How well do first-principles methods describe Ba2Cu2Cd2S5 (C2/m)?

Band gap: calculated: AM05 1.05 eV; SG4 1.23 eV; r2SCAN+rVV10 1.55 eV; DD-r2SCANH with spin-orbit coupling 1.89 eV; HISS+SOC 2.67 eV; PBEsol+D3(BJ) 1.35 eV; LDA+U 1.20 eV; BEEF-vdW 1.21 eV; PBEsol 1.19 eV; HSE06 2.16 eV; LDA 0.99 eV; r2SCAN+D4 1.55 eV; r2SCAN 1.49 eV; DD-RSH-CAM+SOC 2.71 eV | lab: 2.21 eV (UV-vis diffuse reflectance)